## LiPdGa2 (Fm-3m), at 15 GPa
PET-OMat-S (machine-learned potential) results
lowest optical phonon at the zone centre (negative if imaginary): 185.1 cm⁻¹

## Ni3In (Pm-3m)
PBE results
formation energy: -0.1 eV per atom
experiment: Ni3In (P63/mmc): formation enthalpy -46.93 kJ/mol (298.15 K, experimental value quoted from Schmid)